{"compound": "rhombohedral KBaCoF6", "space_group": "R-3m", "method": "r2SCAN+U", "volume per atom [Å³/atom]": 14.6}
{"compound": "orthorhombic Cs2CdO2", "space_group": "Pbcn", "method": "r2SCAN+rVV10", "volume per atom [Å³/atom]": 23.3}
{"compound": "β-TaON", "space_group": "P2_1/c", "method": "DFT (PBE)", "volume per atom [Å³/atom]": 10.9, "experiment": "volume = 10.66 Å³/atom (diffraction)"}
{"compound": "hexagonal Ni4SiB", "space_group": "P-6", "method": "r2SCAN meta-GGA", "volume per atom [Å³/atom]": 9.7}
{"compound": "CeTcB2", "space_group": "Pnma", "method": "r2SCAN meta-GGA", "volume per atom [Å³/atom]": 13.0}
{"compound": "Sn2C8(P2O7)", "space_group": "R-3", "method": "r2SCAN+rVV10", "volume per atom [Å³/atom]": 15.2}
{"compound": "HgWO4", "space_group": "I41/a", "method": "HSE06 hybrid DFT", "volume per atom [Å³/atom]": 13.2, "experiment": "HgWO4 (C2/c): volume = 13.47 Å³/atom (295 K, diffraction)"}
{"compound": "orthorhombic Ni2OF3", "space_group": "Amm2", "method": "r2SCAN+U", "volume per atom [Å³/atom]": 11.0}
{"compound": "orthorhombic As2P2Te", "space_group": "P2_12_12_1", "system": "no spin", "method": "r2SCAN meta-GGA", "volume per atom [Å³/atom]": 28.7}
{"compound": "triclinic MnRuO3", "space_group": "P-1", "method": "r2SCAN+rVV10", "volume per atom [Å³/atom]": 10.3}
{"compound": "tetragonal Cs7Rb3Ag2Au8", "space_group": "P4/mmm", "system": "no spin", "method": "r2SCAN meta-GGA", "volume per atom [Å³/atom]": 38.4}
{"compound": "YHfTaO6", "space_group": "P-1", "method": "r2SCAN meta-GGA", "volume per atom [Å³/atom]": 11.5}
{"compound": "cubic LuPb", "space_group": "Pm-3m", "method": "r2SCAN meta-GGA", "volume per atom [Å³/atom]": 27.1}
{"compound": "hexagonal K3Li2AuTe3", "space_group": "P6_3/mmc", "method": "DFT (PBE)", "volume per atom [Å³/atom]": 32.2}
{"compound": "orthorhombic KAlICl3", "space_group": "Pna2_1", "method": "r2SCAN meta-GGA", "volume per atom [Å³/atom]": 34.4}
{"compound": "monoclinic NaIrTe4", "space_group": "P2_1/c", "method": "r2SCAN meta-GGA", "volume per atom [Å³/atom]": 27.0}
{"compound": "cubic MoZn7", "space_group": "Fm-3m", "method": "r2SCAN meta-GGA", "volume per atom [Å³/atom]": 14.3}
{"compound": "tetragonal LiPb2NbO5", "space_group": "I4mm", "method": "vdW-DF-cx", "volume per atom [Å³/atom]": 15.9}
{"compound": "Y2As", "space_group": "P-3m1", "method": "DFT (PBE)", "volume per atom [Å³/atom]": 29.6}
{"compound": "Ra2HgWO6", "space_group": "I4/m", "method": "r2SCANh", "volume per atom [Å³/atom]": 15.5}
{"compound": "hexagonal SrPtSb", "space_group": "P-6m2", "method": "r2SCAN meta-GGA", "volume per atom [Å³/atom]": 27.0}
{"compound": "rhombohedral CsRhF7", "space_group": "R3", "method": "r2SCAN meta-GGA", "volume per atom [Å³/atom]": 18.2}
{"compound": "hexagonal W3Ru4B3", "space_group": "P6_3mc", "method": "r2SCAN meta-GGA", "volume per atom [Å³/atom]": 11.9}
{"compound": "orthorhombic Mn2RuPd9", "space_group": "Cmmm", "method": "r2SCAN meta-GGA", "volume per atom [Å³/atom]": 14.9}
{"compound": "tetragonal Ba2RuO3I", "space_group": "P4/nmm", "method": "r2SCAN+rVV10", "volume per atom [Å³/atom]": 20.4}
{"compound": "rhombohedral RbZn2(BO3)Br2", "space_group": "R32", "method": "r2SCAN meta-GGA", "volume per atom [Å³/atom]": 23.5}
{"compound": "orthorhombic KHo2CuSe4", "space_group": "Cmcm", "method": "r2SCAN meta-GGA", "volume per atom [Å³/atom]": 25.3, "experiment": "volume = 25.16 Å³/atom (diffraction)"}
{"compound": "LaI2", "space_group": "I4/mmm", "method": "r2SCAN+rVV10", "volume per atom [Å³/atom]": 36.1, "experiment": "volume = 35.81 Å³/atom (diffraction)"}
{"compound": "tetragonal MnCo2Rh3", "space_group": "P4/mmm", "method": "r2SCAN meta-GGA", "volume per atom [Å³/atom]": 13.1}
{"compound": "WReOs2B2", "space_group": "P3m1", "method": "r2SCAN meta-GGA", "volume per atom [Å³/atom]": 12.0}
{"compound": "triclinic Rb3NiO2(O2)2", "space_group": "P1", "method": "r2SCAN+U", "volume per atom [Å³/atom]": 20.1}
{"compound": "orthorhombic Ca2Pt2Hg", "space_group": "Immm", "method": "r2SCAN meta-GGA", "volume per atom [Å³/atom]": 22.3}